Computed values

Within TPSS, Zn4CsP3 (P4/mmm) (+2.4% uniaxial deformation along [001]) is found to have a calculated smallest direct gap of 0.307 eV. Within PBEsol+D3, AgZnAsO4 (I-4) (-0.75% biaxial strain in the (001) plane) is found to have a calculated smallest direct gap of 1.466 eV. Within HSE12, CdPbNa2Cl6 (R3) (+1% uniaxial deformation along [1-100]) is found to have a calculated smallest direct gap of 5.143 eV. Within PBEsol0, AlGaAsSb (R3m) (under +3% shear between [11-20] and [0001]) is found to have a calculated smallest direct gap of 1.095 eV, an energy relative to the unstrained cell of 2.481 meV/atom and a shear stress of 1.047 GPa. Si2CN4 (Aea2) (+2.4% strain along [100], no Poisson relaxation) was studied in hybrid DFT (HSE06), where its calculated smallest direct gap equals 5.906 eV, its energy relative to the unstrained cell equals 4.761 meV/atom and its uniaxial stress, positive in tension equals 4.883 GPa. CsCaCO3F (P-6m2) was studied in hybrid DFT (HSE06), where its calculated smallest direct gap equals 6.175 eV. Within DD-r2SCANH, vanadium pentoxide (P-1) (+2% strain along [100], no Poisson relaxation) is found to have a calculated smallest direct gap of 3.962 eV. As measured, unstrained V2O5 (Pmmn) has a smallest direct gap of 2.3 eV (powder, diffuse reflectance). Within hybrid DFT (HSE06), Ge2SeTe (R-3m) is found to have a calculated smallest direct gap of 0.537 eV. Within hybrid DFT (HSE06), Tl4LiF5 (I4/m) is found to have a calculated smallest direct gap of 3.257 eV. GaAl2P2Sb (I-4m2) was studied in DFT (PBEsol), where its calculated smallest direct gap equals 1.015 eV. Within rVV10, oxygen (Cmme) (remark: doubtful: it relaxed to a cell whose proportions differ from the given one's by over 8%) is found to have a calculated smallest direct gap of 0.763 eV. Within DFT (PBEsol), Zn3Hg2S5 (R3m) is found to have a calculated smallest direct gap of 0.523 eV. Within hybrid DFT (HSE06), lithium hydride (R3m) (biaxially strained by -4.5% in the (0001) plane) is found to have a calculated smallest direct gap of 4.291 eV, an energy relative to the unstrained cell of 12.62 meV/atom and a mean in-plane stress, positive in tension of -6.119 GPa. CaBa3Se4 (P4/mmm) was studied in hybrid DFT (HSE06), where its calculated smallest direct gap equals 2.774 eV. Hg4ZnCaSe4Te2 (Cm) (under 4 GPa) was studied in hybrid DFT (HSE06), where its calculated smallest direct gap equals 1.196 eV. Within DFT (r2SCAN), Rb2SrCd2S4 (C2/m) (+1% biaxial strain in the (001) plane) is found to have a calculated smallest direct gap of 2.136 eV. Within DD-RSH-CAM, Ag3LiNa2C6 (R32) is found to have a calculated smallest direct gap of 4.818 eV. Within hybrid DFT (HSE06), BaCN2 (R-3m) (-0.5% biaxial strain in the (0001) plane) is found to have a calculated smallest direct gap of 5.068 eV, an energy relative to the unstrained cell of 0.316 meV/atom and a mean in-plane stress, positive in tension of -0.371 GPa. PdGe2TeS4Se (P1) was studied in DFT (r2SCAN), where its calculated smallest direct gap equals 0.917 eV. Within DFT (r2SCAN), K2NbBiO6 (Fm-3m) is found to have a calculated smallest direct gap of 0.910 eV. Within HISS+SOC, Cu2AgSbSe4 (I-42m) (lattice parameters set to AgCu2PSe4 values) is found to have a calculated smallest direct gap of 0.764 eV. CdMg2Se2Te (Cmc2_1) was studied in DD-RSH-CAM+SOC, where its calculated smallest direct gap equals 3.164 eV. Within GW (G₀W₀@HSE06), Li3AgCl4 (R3m) (+2% biaxial strain in the (0001) plane) is found to have a calculated smallest direct gap of 5.537 eV. Within hybrid DFT (HSE06), SnMgTeO6 (P312) is found to have a calculated smallest direct gap of 4.111 eV.